HSE03 gives trigonal InAl2P3 in P3m1 (external pressure of 3 GPa) a calculated smallest direct gap of 2.747 eV. HSE06 predicts that cubic CsBH4 in F-43m has a calculated smallest direct gap of 6.927 eV. HSE06 gives rhombohedral Sr3La4O9 in R3 a calculated smallest direct gap of 4.685 eV. optB88-vdW gives BaPbCl4 in P4/mmm a calculated smallest direct gap of 3.592 eV. GFN1-xTB (tight binding) gives open-framework Si (Si24) (+0.5% biaxial strain parallel to (010)) a calculated smallest direct gap of 0.529 eV. Experimentally, unstrained Si (Cmcm) has a smallest direct gap of 1.51 eV (single crystal, optical absorption). HLE16 gives tetragonal LiCd2AlSe4 in I-4 a calculated smallest direct gap of 2.751 eV. HSE06+D3 gives trigonal InGaSe2 in P3m1 (external pressure of 0.5 GPa) a calculated smallest direct gap of 1.301 eV. r2SCAN+D3(BJ)-ATM gives NaBiHf2O6 in R3 (+1% uniaxial strain along [11-20]) a calculated smallest direct gap of 3.765 eV.